First-principles data

With HSE06 hybrid DFT, we obtain for wurtsalt ZrZnN2 a HSE06 minimum same-k energy spacing from the lowest conduction band to the next near the conduction band minimum (up to 5 eV) of 1.63 eV.
Calculations on Ga3CsS5 (#14) with r2SCAN+rVV10 yield a total magnetic moment per atom of 0.0 μB per atom.
Calculations on delafossite silver ferrite (#166) (temperature: 300, grain: 50) with Boltzmann equation in r2SCAN+U (remark: without scattering by spins) yield an average lattice thermal conductivity at 300 K from the Boltzmann transport equation with r2SCAN+U of 20.24 W m-1 K-1, a lattice thermal conductivity along the least conductive direction at 300 K (BTE, r2SCAN+U) of 17.09 W m-1 K-1, a r2SCAN+U Boltzmann-transport phonon thermal conductivity anisotropy factor (highest/lowest direction) at T = 300 K of 1.55 and a r2SCAN+U direction-averaged lattice thermal conductivity κL for 50 nm grains at 300 K of 10.5 W m-1 K-1.
With HSE06 hybrid DFT, we obtain for tantalum borate (#141) a calculated direct band gap of 5.30 eV, a calculated electronic band gap Eg with SOC included of 5.26 eV, a mass per unit volume of 8.04 g/cm3 and a decomposition energy (negative if stable) of -56 meV per atom. Experimentally, it has a density of 7.86 g/cm³ (behierite).
Calculations on RbBa2SiO4F (I4/mcm) with r2SCAN meta-GGA yield a formation energy per atom of -3.1 eV atom⁻¹.
With r2SCAN meta-GGA, we obtain for skutterudite rhodium triantimonide a formation energy per atom of -0.4 eV atom⁻¹. In the lab, it shows a formation enthalpy of -140 kJ/mol (give or take 0.022, by direct synthesis calorimetry).
With r2SCAN meta-GGA, we obtain for Ac2BaO4 (#122) a total magnetic moment per atom of 0.0 μB per atom.
Calculations on NiAs-type rhodium monotelluride with r2SCAN meta-GGA yield an Ep,mid/Ep,max of the three principal plasma energies of 0.81, an α_sol (flat surface) of 35 %, a quasi-static Q_LSPR (−ε1/ε2) at 1064 nm of 0.66, a reflectance at 1064 nm of 76 % and a variation of reflectance R with polarisation at 1064 nm of 16 points.
Calculations on Co2FeSi6 (#164) (double counting: fixed, kelvin: 600, wavelength: 555) with r2SCAN+DMFT at 600 K with a fixed double counting, paramagnetic, from the conductivity under 0.5 eV yield a DMFT plasma frequency from the optical conductivity below 0.5 eV of 6.09 eV.
With HSE06 hybrid DFT, we obtain for LiSiP3 (#113) a calculated direct band gap of 1.50 eV and a mass per unit volume of 2.25 g/cm3.
Calculations on In3ScNa2K2O8 (#166) with r2SCAN meta-GGA yield a bulk modulus of 104 GPa.
Calculations on AlZnSiN3 (#4) with HSE06 hybrid DFT yield a calculated direct band gap of 5.13 eV, a mass per unit volume of 4.36 g/cm3 and a decomposition energy (negative if stable) of 5 meV per atom.
With r2SCAN+rVV10, we obtain for RhScO3 (11-20) (#161) a surface energy per unit area of 2.2 J/m^2.
Calculations on silicon carbide (#36) with HSE06 hybrid DFT yield a calculated band gap of 3.1 eV. In experiments on SiC (phase not stated), the band gap is 3.3 eV.
Calculations on Ru4PrB4 (110) (#86) with r2SCAN meta-GGA yield a surface energy per unit area of 2.2 J/m^2.
With the Bethe-Salpeter equation (on r2SCAN's bands), we obtain for CsAlTiO4 (Pna21) (gap: G0W0) a S1 exciton binding energy (BSE) of 2.430 eV, a splitting between the lowest singlet and the lowest bright exciton of 379 meV, an energy difference ΔE between the first non-dark singlet state and the lowest singlet state of 5 meV, a total oscillator strength density of the lowest-lying bright exciton of 0.23 per nm³, a first bright exciton's oscillator strength in its most strongly absorbed polarisation of 0.7 per nm³ and an E(S1) − E(T1) of 214.1 meV.